[WC] CrMo2SiN2 [P4mm]: average DOS within approximately ±0.2 eV of the Fermi level = 0.498 states/eV per atom
[PBEsol] Sr2ZrBiO6 [P21/c], -0.75% uniaxial strain along [010]: cell volume per atom = 14.5 A^3/atom
[GLLB-SC] Fe1 Si2 [Cmce, No. 64], biaxially strained by -1.5% in the (100) plane: direction-averaged hole mass m_h (harmonic mean) = 0.242 m₀ [expt.: unstrained Fe1 Si2 (Cmce): hole mass 0.9 m_e (multi-band fit to Udono's measured conductivity)]
[r2SCAN] P1 Pt5 Zn1 [P4/mmm, No. 123], pressure: 2.5 GPa: average DOS within approximately ±0.2 eV of the Fermi level = 0.415 states/eV per atom
[HSE12s] Pb3Ge3S2Se4 [P-3m1]: theoretical lowest direct bandgap = 0.348 eV
[LDA] β-AgBiSe2, pressure: 1.5 GPa: strong-absorption onset (α = 10 μm⁻¹) = 1.234 eV, optical reflectivity at a wavelength of 589 nm = 66.58 %, n at 589 nm = 5.985, 589 nm extinction coefficient = 4.780, n at 193 nm = 1.079, 193 nm extinction coefficient = 1.449
[PBEsol] Au1 Pd3 Y2 [P4mm, No. 99], +1.5% [100] uniaxial strain, lateral dimensions fixed: energy relative to the unstrained structure = 1.822 meV per atom, stress along the uniaxial loading direction (positive for tension) = 2.031 GPa
[PBEsol] Si3C4 [C2/m], +1.5% shear strain between [100] and [010]: electron band mass = 0.39 m₀
[r²SCAN+rVV10] Co2 Ga4 Sc1 [R-3m, No. 166]: heat of formation = -0.35 eV/atom
[WC] Ag5 Nb1 [P4/mmm, No. 123]: average DOS within approximately ±0.2 eV of the Fermi level = 0.574 states/eV per atom
[r2SCAN] C4 Co1 N4 Se4 Zn1 [I-4, No. 82]: electron band mass = 2.41 m₀
[r2SCAN] Al4 B1 N2 P3 [I-4m2, No. 119]: average DOS within approximately ±0.2 eV of the Fermi level = 0.069 states/eV per atom
[rVV10] Br1 H3 Pb1 [Cmc21, No. 36]: electron band mass = 0.30 m₀
[MS2] BaSrTi2O6 [P4mm] (remark: doubtful): direction-averaged hole mass m_h (harmonic mean) = 1.177 m₀
[PBEsol] Cr1 Pt1 [P4/mmm, No. 123]: a = 2.653 Å, lattice parameter c = 3.812 Å, mass density = 15.29 g/cm³, average nearest-neighbor distance ⟨d_NN⟩ = 2.653 Å
[M05-2X] TiHf2S5Se [Cm]: theoretical lowest direct bandgap = 3.799 eV
[PET-MAD-S 1.6 (machine-learned potential)] C1 Mo1 N1 Zr1 [R3m, No. 160]: G_H = 120.1 GPa, aggregate Young's modulus Y (VRH) = 313.1 GPa, C11 = 420.2 GPa, C12 = 198.0 GPa, C13 = 182.0 GPa, C33 = 421.3 GPa
[SG4] Bi1 Ga1 H1 Rb1 [P3m1, No. 156]: C44 = 12.27 GPa, ν_H = 0.258, polycrystalline longitudinal sound velocity = 2.683 km/s, polycrystalline transverse sound velocity = 1.532 km/s, θ_D from elastic constants = 168.7 K
[HSE06] Cs1 F6 Sn1 Tl1 [P312, No. 149]: cell volume per atom = 24.2 A^3/atom
[LAK] Mn1 Na1 Sb2 [P4/nmm, No. 129]: theoretical band gap E_g = 0.00 eV
[PBEsol] B1 Be2 H1 O3 [R-3c, No. 167], biaxially strained by +3% in the (0001) plane: cell volume per atom = 9.9 A^3/atom
[r2SCAN] In3B2As5 [Imm2], -1.5% biaxial strain in the (100) plane: a = 3.909 Å, lattice parameter b = 19.11 Å, lattice parameter c = 5.687 Å, mass density = 5.791 g/cm³, average nearest-neighbor distance ⟨d_NN⟩ = 2.257 Å, smallest first-neighbour distance of arsenic = 2.062 Å
[r2SCAN] CaPdAlGe [R3m]: average DOS within approximately ±0.2 eV of the Fermi level = 0.507 states/eV per atom, Fermi velocity averaged over the Fermi surface = 5.194 10⁵ m/s
[r2SCAN] Al3 Ni3 Ru1 Ti1 [Amm2, No. 38]: cell volume per atom = 12.6 A^3/atom